Calculated properties

r2SCAN run on Ba2PbOsO6 [No. 225], pressurized to 3 GPa finished: net magnetic moment μ = 0.21 μB per atom
RPBE run on NiFe [No. 166] finished: net magnetic moment μ = 1.55 μB per atom [measured: Fe0.5Ni0.5 (alloy, Fm-3m): saturation moment per atom = 1.65 μB (magnetisation)]
PBEsol run on L10 FePd [No. 123], pressurized to 1.5 GPa finished: net magnetic moment μ = 1.61 μB per atom [measured: FePd (alloy, Fm-3m) at ambient pressure: saturation moment per atom = 1.685 μB (magnetic induction)]
PBE run on L12 MnPt3 [No. 221] finished: net magnetic moment μ = 1.07 μB per atom [measured: saturation moment per atom = 1.01 μB]
PBEsol run on Mn3AlC [No. 221], pressurized to 2.5 GPa finished: net magnetic moment μ = 0.77 μB per atom [measured: Mn3AlC (Pm-3m) at ambient pressure: saturation moment per atom = 0.726 μB (powder, 77 K, Faraday balance)]
r2SCAN run on CrSbCo2O6 [No. 63] finished: net magnetic moment μ = 0.50 μB per atom
PBE run on BaTi2HfO6 [No. 155] finished: net magnetic moment μ = 0.17 μB per atom
PBEsol run on Co2Cu2Al [No. 44], uniaxial ε_[100] = -1.5%, ε⊥ = 0 finished: net magnetic moment μ = 0.53 μB per atom
PBEsol run on cubic perovskite BaCrO3 [Pm-3m] (remark: not the ground state) finished: net magnetic moment μ = 0.40 μB per atom
PBE run on MnFeNi6 [No. 225], -0.75% (001) biaxial strain finished: net magnetic moment μ = 1.23 μB per atom
PBE run on Ni9GaAl2 [No. 123] finished: net magnetic moment μ = 0.18 μB per atom
LDA+U run on FeTaO4 [Cmm2] (remark: not the ground state) finished: net magnetic moment μ = 0.83 μB per atom
PBE run on CuMnSb [I-4m2], +2% biaxial strain in the (001) plane, other dimensions held finished: net magnetic moment μ = 0.00 μB per atom
optB88-vdW run on Ru2CoSn [No. 221] finished: net magnetic moment μ = 0.62 μB per atom
PBEsol run on MnFePtPd [No. 99], lattice fixed to that of MnFePtNi finished: net magnetic moment μ = 0.00 μB per atom
PBEsol run on KCrO2 [No. 12], +2% (100) biaxial strain finished: net magnetic moment μ = 0.00 μB per atom